* LaYLu₂O₆ [#155]: HSE06 calculated energy band gap 5.50 eV
* ordered Mg₀.₂Cd₀.₆Zn₀.₂Te [#8], (001) biaxial strain, ε = +2%: LDA calculated energy band gap 0.70 eV
* SrC₂N₂S₂ [#15]: HSE06@PBE calculated energy band gap 5.01 eV
* SrZrO2I2 [P4mm]: HSE06@PBE calculated energy band gap 2.26 eV
* KNbH₃ [#221]: HSE06 calculated energy band gap 0.00 eV
* 3R-moly disulfide, under 2 GPa pressure: TASK calculated energy band gap 0.83 eV
* alpha-caesium chloride [#221]: HSE06@PBE calculated energy band gap 6.28 eV; vs measured: band gap 8.3 eV
* ordered AlP₀.₅As₀.₅ [#160], +1.5% strain along [112̄0], no Poisson relaxation: PBE calculated energy band gap 1.37 eV
* HfMo₃N₄ [#123]: PBEsol calculated energy band gap 0.00 eV
* chalcopyrite silver indium disulfide [#122], (110)-plane biaxial strain: -3%, cell clamped out of plane: r²SCAN calculated energy band gap 0.89 eV; vs measured: unstrained AgInS2 (chalcopyrite, I-42d): band gap 1.9 eV (direct, at unspecified low temperature, electroreflectance)
* HfZrTaN3 [P3m1]: LDA calculated energy band gap 0.00 eV
* ordered In₀.₅Ga₀.₂₅Al₀.₂₅O [#164]: PBE0 calculated energy band gap 0.00 eV
* Ba₂NbZrO₆ [#123], using the Pb₂NbZrO₆ cell parameters: PBEsol calculated energy band gap 0.00 eV
* Li₂InSb [#123], (001) biaxial strain, ε = +2.4%: revPBE calculated energy band gap 0.00 eV
* Zn₂InAlO₅ [#194]: LDA calculated energy band gap 1.55 eV
* Pd₃AuSn₂ [#164], +2% uniaxial strain parallel to [11̄00]: PW91 calculated energy band gap 0.00 eV
* Sr2TiNbO6 [P4/mmm]: LAK calculated energy band gap 0.00 eV
* AlGaAs2 [Cm]: PBEsol+D3 calculated energy band gap 0.85 eV
* Mg₂ScPO₂ [#139], under 4 GPa pressure: r²SCAN calculated energy band gap 0.00 eV
* SiCO₄ [#65]: GW (G₀W₀@PBE) calculated energy band gap 3.50 eV
* In₄GaAlN₆ [#156], +2% strain along [112̄0], no Poisson relaxation: PBE calculated energy band gap 0.30 eV
* ordered Ga₀.₅Al₀.₅As₀.₅P₀.₅ [#25]: B3LYP calculated energy band gap 2.53 eV
* ordered GaP₀.₇₅As₀.₂₅ [#38], +1.5% uniaxial strain parallel to [100]: HSE06@PBE calculated energy band gap 2.01 eV; vs measured: GaP0.75As0.25 (alloy, F-43m): band gap 2.12 eV (300 K, indirect, single-crystal epitaxial film, optical measurement)
* TaNb2N3 [P21/m], +2% uniaxial strain along [001], other dimensions held: PBE calculated energy band gap 0.00 eV